r2SCAN meta-GGA run on GdTl in P4/mmm finished: relative change in magnetic moment per unit volumetric strain, (dM/M)/(dV/V) = 0.07, bulk modulus under hydrostatic loading = 56.4 GPa
r2SCAN+rVV10 run on Ag2MgInTe4 in I-4 finished: closest Ag–Te contact distance = 2.75 Å, closest Mg–Te contact distance = 2.78 Å, closest In–Te contact distance = 2.80 Å
r2SCAN meta-GGA run on β-zinc diphosphide finished: elastic stiffness constant C11 = 131 GPa, elastic stiffness constant C12 = 56.0 GPa, elastic stiffness constant C13 = 47.0 GPa, elastic stiffness constant C22 = 141 GPa, elastic stiffness constant C23 = 25.4 GPa, elastic stiffness constant C33 = 152 GPa
r2SCAN+rVV10 run on HfSrBaS₄ in No. 107 finished: me* = 0.28 m_e
r2SCAN+rVV10 run on ZnAg₂SeBr₂ in No. 36 finished: main component Vzz of the EFG tensor at Se = -16.6 ×10²¹ V/m², η of the EFG at Se = 0.18, main component Vzz of the EFG tensor at Br = 6.52 ×10²¹ V/m², η of the EFG at Br = 0.56, absolute value of eQV_zz/h at the bromine nucleus = 48.6 MHz, max. NQR freq. (Br) = 25.6 MHz
r2SCAN meta-GGA run on ZnAgSr in No. 44 finished: spectral position of the reflectivity minimum = 650 nm, dip reflectivity R_dip = 64 %
r2SCAN meta-GGA run on Cr₂Se₃ (dichromium triselenide) in No. 163 (remark: metallic, and in good metals electrons carry most of the heat) finished: B/G ratio = 1.47, longitudinal wave speed cL = 4.63 km/s, transverse sound velocity = 2.76 km/s, Debye-averaged speed of sound = 3.06 km/s, Debye temperature θD = 333 K, minimal lattice thermal conductivity (k_min) = 0.76 W m-1 K-1 [measured: Cr2Se3 (R-3): longitudinal speed of sound = 4.098 km/s (polycrystal, quoted from Zhang et al.), transverse speed of sound = 2.5 km/s (polycrystal, quoted from Zhang et al.)]
r2SCAN meta-GGA run on Pd5GeBi in P4/mmm finished: spectral width of the indefinite-permittivity range = 0.00 eV, absorptive part ε2 of the interband dielectric function averaged from 800 to 2500 nm = 41
r2SCAN meta-GGA run on Al₂Cu₂Zr in No. 129 (remark: metallic, and in good metals electrons carry most of the heat) finished: B/G ratio = 2.57, longitudinal wave speed cL = 5.78 km/s, transverse sound velocity = 2.92 km/s, Debye-averaged speed of sound = 3.28 km/s, Debye temperature θD = 391 K, minimal lattice thermal conductivity (k_min) = 1.0 W m-1 K-1
r2SCAN+rVV10 run on Sn₂AuSe in No. 166 finished: ⟨q_Bader⟩(Au) = -0.87 e, ⟨q_Bader⟩(Sn) = 0.84 e, ⟨q_Bader⟩(Se) = -0.81 e
r2SCAN+rVV10 run on SnRbS₄ in No. 14 finished: E_hull = 0.0 meV atom⁻¹, cohesion energy = 3.48 eV atom⁻¹, density = 3.29 g cm⁻³, E_form (SOC) = -0.712 eV atom⁻¹ [measured: density = 3.29 g/cm³ (α, monoclinic, calculated from X-ray cell)]
r2SCAN+U run on Mn₂CaSbO₄ in No. 15 finished: main component Vzz of the EFG tensor at Ca = 3.39 ×10²¹ V/m², η of the EFG at Ca = 0.80, absolute value of eQV_zz/h at the calcium nucleus = 3.35 MHz, max. NQR freq. (Ca) = 0.668 MHz, main component Vzz of the EFG tensor at Sb = -44.5 ×10²¹ V/m², η of the EFG at Sb = 0.08
r2SCAN+rVV10 run on CH₄FMgNa₃O₇P₂ in No. 11 finished: B/G ratio = 2.14, longitudinal wave speed cL = 5.96 km/s, transverse sound velocity = 3.19 km/s, Debye-averaged speed of sound = 3.57 km/s, Debye temperature θD = 486 K, minimal lattice thermal conductivity (k_min) = 1.4 W m-1 K-1
r2SCAN meta-GGA run on Sn₂InZn in No. 123 finished: spectral width of the indefinite-permittivity range = 0.00 eV, absorptive part ε2 of the interband dielectric function averaged from 800 to 2500 nm = 78
r2SCAN shifted to the HSE06 gap run on RuLuO₄ in No. 14 finished: long-wavelength index of refraction = 2.80, high-frequency dielectric constant ε∞ = 7.87, n at 589 nm = 3.55, long-wavelength birefringence = 0.208, optical anisotropy Δn (589 nm) = 0.406, threshold energy for direct absorption of 1 per micrometer = 1.95 eV
r2SCAN meta-GGA run on IrYGe in No. 189 finished: imaginary part of the interband dielectric function at 3 eV = 13, imaginary part of the interband dielectric function at 5 eV = 11